kyanite (Al2SiO5) (P-1): theory against experiment

Poisson's ratio: calculated: r2SCAN 0.22 | measured: 0.241 (polycrystal, 97.6% dense, ultrasonic Vp/Vs at 0.2 GPa)
Band gap: calculated: PBEsol+D3 5.63 eV; HSE06@PBE 7.60 eV; r2SCAN 6.63 eV; PBE 5.39 eV; r²SCAN0 9.26 eV; mBJ 7.65 eV; PBEsol 5.53 eV; GW (G0W0 from r²SCAN) 9.33 eV; rMGGAC 7.03 eV; PBE0 7.95 eV; LDA 5.72 eV; WC 5.67 eV; GW (G0W0 from HSE06) 9.20 eV; M05 9.17 eV | measured: 9.4 eV (kyanite, 300 K, normal-incidence specular reflectance)
Static dielectric constant: calculated: r2SCAN 8.1; PBE0 8.1 | measured: 7.8 (kyanite, at 1 MHz); 7.18 (kyanite, natural mineral)
Formation energy: calculated: PBEsol -3.03 eV/atom; r²SCAN+rVV10 -3.264 eV/atom; PBE+D3 -2.952 eV/atom; r²SCAN0 -3.287 eV/atom; SevenNet-l3i5 (machine-learned potential) -2.927 eV/atom; MACE-MPA-0 (machine-learned potential) -3.089 eV/atom; PBE -2.9 eV/atom; MACE-MPA-0+D3(BJ) (machine-learned potential) -3.168 eV/atom; r2SCAN -3.207 eV/atom; PBE0 -3.074 eV/atom; SevenNet-l3i5+D3(BJ) (machine-learned potential) -3.007 eV/atom; SevenNet-0 (machine-learned potential) -2.963 eV/atom; HSE06 -3.061 eV/atom | measured: -2594 kJ/mol, or -3.361 eV/atom (formation enthalpy, 298 K, NIST-JANAF thermochemical tables); -2594 kJ/mol, or -3.3607 eV/atom (formation enthalpy, kyanite, 298 K)